Simulation summary

HoNbO3 (space group P2_1, no. 4); r2SCAN+U; V/N 12.5 A^3/atom
pyrite platinum diphosphide, (100)-oriented surface; r²SCAN; ionisation energy 5.58 eV
Tl2CuAuO2 (space group F222, no. 22); r2SCAN+U; formation energy -0.54 eV atom⁻¹
AlBO3 (space group Cc); r²SCAN; total magnetic moment per atom 0.00 μB per atom
Li2MgSe2 (space group P-3m1, no. 164); r²SCAN; r2SCAN high-frequency relative permittivity 4.82
chalcopyrite magnesium silicon phosphide (space group I-42d, no. 122), temperature: 300; Boltzmann equation in the hybrid HSE06; average lattice thermal conductivity at room temperature from the Boltzmann transport equation (HSE06) 26.11 W m⁻¹ K⁻¹; smallest principal value of the HSE06 BTE lattice thermal conductivity tensor at room temperature 25.37 W m⁻¹ K⁻¹; lattice thermal conductivity anisotropy ratio κ_max/κ_min at room temperature (BTE, HSE06) 1.04; phonon ⟨Γ/ω⟩ at room temperature (HSE06, BTE) 0.59 %; off-diagonal fraction κOD/κL at room temperature from phonon Boltzmann transport at the HSE06 level 0.86 %
Ac2HPO2 (space group Cm); r2SCAN+D4; calculated bandgap 1.74 eV
Bi12SiO20 (bismuth silicon oxide) (space group I23, no. 197); r2SCANh; V/N 15.7 A^3/atom [experiment: volume 15.63 Å³/atom (diffraction)]
schiavinatoite (NbBO4); a fit to the RPA's screening (on r2SCAN's bands); reciprocal screening length 1.50 Å⁻¹
KSnF3 (potassium trifluorostannate(II)) (space group Pnma, no. 62); r²SCAN; formation energy -2.66 eV atom⁻¹
Ge13Se3 (space group Pmma, no. 51), temperature: 300; Boltzmann equation in r2SCAN (remark: without scattering by electrons); r2SCAN BTE lattice thermal conductivity at room temperature, averaged over x, y and z 5.84 W m⁻¹ K⁻¹; smallest principal value of the lattice thermal conductivity tensor at room temperature calculated with the r²SCAN functional 1.76 W m⁻¹ K⁻¹; ratio of the largest to the smallest principal lattice thermal conductivity at room temperature calculated with r2SCAN 6.5
Tl2SiTe2Se (space group P2_1/c, no. 14), temperature: 600, bands: hse06, carriers: electrons, doping: 19; AMSET without the carriers' screening of phonons (r2SCAN's bands fitted to HSE06's, with spin-orbit coupling); n-type Seebeck coefficient S (10¹⁹ cm⁻³, 600 K, AMSET) -362 uV/K; peak n-type thermoelectric power factor S²σ at 600 K from AMSET 6.1 μW/(cm K²); AMSET power factor at 600 K and optimal electron doping along the most favourable axis 12.4 μW/(cm K²); AMSET peak σS² along the most favourable axis divided by σS² along the least favourable axis at equal n-type doping and 600 K 4.3; zT_max (n-type, 600 K, assumed κ_lat) 0.31
ScCu3Al2 (space group P6_3/mmc, no. 194); r²SCAN; intermediate-to-maximum principal plasma frequency ratio 1; flat-surface solar absorptance 37 %; T_vis (daylight, 10 nm thick film) 23 %; plasmonic quality factor −ε1/ε2 at 633 nm 0.20; reflectivity at 633 nm 58 %; absolute reflectance anisotropy between polarizations at 633 nm 11 points
ZnSnN2 (zinc tin nitride) (space group Pmc2_1, no. 26); r2SCAN+rVV10; V/N 13.3 A^3/atom
Ba5B4O10F2 (space group C2/c, no. 15); r²SCAN; D_calc 4.87 g/cm³; decomposition energy (negative if stable) 0 meV atom⁻¹; cohesive energy of the solid 6.26 eV atom⁻¹
CsCl-type rhodium aluminide; PBEsol; bulk modulus B0 214 GPa
LiSc3Se4 (space group R-3m, no. 166); r2SCAN, with independent particles; optical constant k of the film at 248 nm 1.55; n (film, λ = 248 nm) 2.56
stannite copper zinc germanium selenide (space group I-42m, no. 121); HSE06; calculated Eg^dir 0.81 eV; calculated SOC-corrected band gap 0.72 eV [experiment: Cu2ZnGeSe4 (phase not stated): band gap 1.63 eV (direct); Cu2ZnGeSe4 (I-4): band gap 1.38 eV (powder, diffuse reflectance)]
AlBS3 (space group Cmc21); time-dependent r2SCAN; energy of the dominant peak in the electron energy-loss spectrum from time-dependent DFT 19.9 eV
KAuAl2Te4 (space group C2/c, no. 15), temperature: 300; Boltzmann equation in PET-MAD, on a structure that the potential relaxed and DFT didn't; Tr(κL)/3 at room temperature (BTE, ML interatomic potential) 0.29 W m⁻¹ K⁻¹; lattice contribution to the thermal conductivity at room temperature, maximum over all directions (Boltzmann transport, machine-learnt potential) 0.35 W m⁻¹ K⁻¹; min. principal κL (300 K, BTE, MLIP) 0.24 W m⁻¹ K⁻¹; ratio of maximum to minimum directional lattice thermal conductivity at room temperature from the Boltzmann transport equation with a machine learning interatomic potential 1.48; isotropic average of κl at room temperature in the absence of isotopic disorder (MLFF-based Boltzmann transport calculation) 0.29 W m⁻¹ K⁻¹; mean relative phonon linewidth at room temperature (BTE, machine-learning potential) 3.82 %
Cu2Ta4O11 (space group C2); r2SCAN+U; V/N 12.3 A^3/atom
AgCuGa2Te2Se2 (space group C2), (110) surface; r2SCAN+rVV10; surface energy σ 0.44 J m⁻²
CsRbKSb (space group F-43m); HSE06 with spin-orbit coupling where it matters, at 300 K; hole density-of-states effective mass (HSE06) 5.18 m₀
CuAlGeSiAs4 (space group I-4, no. 82); HSE06; formation energy -0.23 eV atom⁻¹
Ti13Co2 (space group P-1); r²SCAN; total magnetic moment per atom 0.00 μB per atom
NaGaSnP2 (space group P6_3mc, no. 186); r2SCAN+rVV10; formation energy -0.43 eV atom⁻¹
ordered In0.5Ga0.5N (space group I-42d, no. 122); r2SCAN with the gap of HSE06, with independent particles; optical constant k of the film at 248 nm 0.52; n (film, λ = 248 nm) 2.62
Sc3CoGa11 (space group P4/mmm, no. 123), spin-orbit: if heavy; r²SCAN; electrical resistivity of a square nanowire 8 nm wide at room temperature (r2SCAN, with any SOC correction) 25.4 micro-ohm cm
Ru2ZrSn (space group Fm-3m, no. 225); r2SCAN+rVV10; total magnetic moment per atom 0.00 μB per atom
Rb2HfO3 (space group Cmce, no. 64); r2SCAN0; calculated Eg^dir 5.83 eV; D_calc 5.05 g/cm³; decomposition energy (negative if stable) 102 meV atom⁻¹
KAuTe (space group P6_3/mmc, no. 194); HSE06; calculated bandgap 0.00 eV
CrF2 (chromium(II) fluoride) (space group Pbcn, no. 60); r2SCAN+U; total magnetic moment per atom 1.33 μB per atom